Computed values

Within r²SCAN, orthorhombic MgZn3S4 in Pmn2_1 is found to have a theoretical direct band gap of 3.07 eV. When Zn0.75Mg0.25S (alloy, P63mc) is measured, the band gap is 3.95 eV (film, 300 K, optical transmission).
Within band alignment in G0W0 (on r²SCAN's bands), the (100) surface of Ag2HgSiSe2S2 in C2 is found to have an ionization energy (G0W0) of 5.98 eV and an E_vac − E_CBM (G0W0, most stable face) of 4.49 eV.
Within r²SCAN, Sc4C5 in Pbam is found to have an equilibrium crystal shape (ECS) elongation of 1.21, a flatness of the crystal's equilibrium form of 1.25, an area fraction of the dominant facet family in the Wulff shape of 53 %, an area-weighted mean surface energy from the Wulff construction of 1.339 J/m^2, a formation energy ΔE_f for a 5 nm crystallite of -0.400 eV atom⁻¹ and an equilibrium morphology sphericity of 0.88.
tetragonal Al2MoO6 in P4_2/mnm was studied in the study of doping limits (r²SCAN+rVV10, against HSE06's band edges), where its n-type doping limit below the conduction band minimum equals -0.42 eV and its p-type doping limit relative to the valence band maximum equals 1.39 eV.